Compound	Space group	Case	Theory	Result	measured
AlF3	Pm-3m	-1.5% uniaxial strain along [001]	DFT (PBEsol)	density ρ 3.004 g/cm^3; average nearest-neighbor distance 1.792 Å; minimum first-shell distance around F 1.777 Å; longest center-to-vertex distance in the F coordination polyhedron 1.807 Å; mean transverse normal strain 0.173 %	unstrained AlF3 (R-3c): density = 3.197 g/cm³ (293 K)
BaSrZrSnO6	F-43m	under biaxial strain of -2% in the (001) plane	DFT (LDA)	density ρ 6.691 g/cm^3; average nearest-neighbor distance 2.171 Å; minimum first-shell distance around Sn 1.987 Å; longest center-to-vertex distance in the Sn coordination polyhedron 2.058 Å; relative change in the (001) interplanar spacing 1.220 %	-
SiC (silicon carbide)	Pmma	-	DFT (r2SCAN)	density ρ 3.128 g/cm^3; average nearest-neighbor distance 1.836 Å; cell parameter a 3.008 Å; unit-cell parameter b 3.106 Å; c lattice constant 9.111 Å; mean first-shell distance ⟨R⟩ for the Si site 1.873 Å	SiC (4-layer polytype, P63mc): density = 3.19 g/cm³ (ceramic, sintered, mixed 4H/6H, powder with 0.22 wt% O)
WMoS6	P2_1	-	DFT (PBEsol)	density ρ 4.008 g/cm^3; average nearest-neighbor distance 2.177 Å; cell parameter a 5.885 Å; unit-cell parameter b 8.154 Å; c lattice constant 8.154 Å; conventional-cell β 90.17 °	-
CaCu3Pt4O12	Im-3	-	DFT (PBE)	density ρ 9.104 g/cm^3; average nearest-neighbor distance 1.994 Å; cell parameter a 7.599 Å; mean Pt-site bond distance (CN = 6) 2.049 Å	a = 7.489 Å (diffraction)
WMoO5	C2/m	86% unlike-species pairs, C2/m ordering	DFT (PBEsol)	density ρ 6.492 g/cm^3; average nearest-neighbor distance 1.890 Å; cell parameter a 7.719 Å; unit-cell parameter b 7.566 Å; c lattice constant 6.604 Å; conventional-cell β 107.4 °	-
TiMoRuCo	Pmmm	-	DFT (PBEsol)	density ρ 9.357 g/cm^3; average nearest-neighbor distance 2.625 Å; cell parameter a 3.459 Å; unit-cell parameter b 3.948 Å; c lattice constant 3.948 Å; mean Ti-site bond distance (CN = 12) 2.680 Å	-
BaCaHf2O6	Fm-3m	-	DFT (PBE)	density ρ 7.305 g/cm^3; average nearest-neighbor distance 2.249 Å; cell parameter a 8.307 Å; mean Hf-site bond distance (CN = 6) 2.077 Å	-
CuInBi	I4mm	-	rev-vdW-DF2	density ρ 9.326 g/cm^3; average nearest-neighbor distance 2.906 Å; cell parameter a 3.265 Å; c lattice constant 12.94 Å; mean Bi-site bond distance (CN = 13) 3.331 Å	-
CdHgC2S6	R-3	-	DFT (PBE)	density ρ 4.135 g/cm^3; average nearest-neighbor distance 1.920 Å; cell parameter a 6.093 Å; c lattice constant 19.84 Å; mean Hg-site bond distance (CN = 6) 2.779 Å	-
ReMoSe4	P-6m2	-	PBE+D3(BJ)	density ρ 8.522 g/cm^3; average nearest-neighbor distance 2.527 Å; cell parameter a 3.264 Å; c lattice constant 12.63 Å; mean Re-site bond distance (CN = 6) 2.526 Å	-
CuPt-ordered In2SbAs	R3m	-	DFT (PBE)	density ρ 5.359 g/cm^3; average nearest-neighbor distance 2.730 Å; cell parameter a 4.536 Å; c lattice constant 22.24 Å; mean Sb-site bond distance (CN = 4) 2.833 Å	-
Hf3TiO8	Pmm2	-	DFT (PBE)	density ρ 8.920 g/cm^3; average nearest-neighbor distance 1.997 Å; cell parameter a 3.531 Å; unit-cell parameter b 7.132 Å; c lattice constant 5.258 Å; mean Ti-site bond distance (CN = 4) 1.948 Å	-
LiSrZrNbO6	F-43m	-	DFT (r2SCAN)	density ρ 4.689 g/cm^3; average nearest-neighbor distance 2.163 Å; cell parameter a 8.096 Å; mean Li-site bond distance (CN = 12) 2.863 Å	-
Tl6NbAsSe8	P-43m	-3% biaxial strain in the (001) plane	DFT (PBE)	density ρ 6.772 g/cm^3; average nearest-neighbor distance 2.711 Å; minimum first-shell distance around Se 2.375 Å; longest center-to-vertex distance in the Se coordination polyhedron 2.418 Å; relative change in the (001) interplanar spacing 1.924 %	-
Sn2Cd2SSe3	Pm	-	rev-vdW-DF2	density ρ 6.166 g/cm^3; average nearest-neighbor distance 2.814 Å; cell parameter a 4.125 Å; unit-cell parameter b 4.129 Å; c lattice constant 11.56 Å; conventional-cell β 90.02 °	-